Simulation summary

When AlMg2CuTe4 (space group I-42m) is calculated with HSE06 with spin-orbit coupling, the calculated band gap is 2.31 eV.
We ran r2SCAN on pyrite-type GeN2 (space group Pa-3) and found that its volume is 8.6 A^3/atom.
When alpha-SrGeO3 is calculated with HSE06, the calculated minimum vertical gap between the valence and conduction bands is 5.36 eV. Experimentally, SrGeO3 (cubic perovskite, Pm-3m) has a smallest direct gap of 3.5 eV.
When YTlP2Se6 (space group P21) is calculated with r2SCAN+rVV10, the D_calc is 5.31 g/cm³, the energy relative to competing phases is -42 meV per atom and the cohesive energy (E_coh) is 3.76 eV per atom.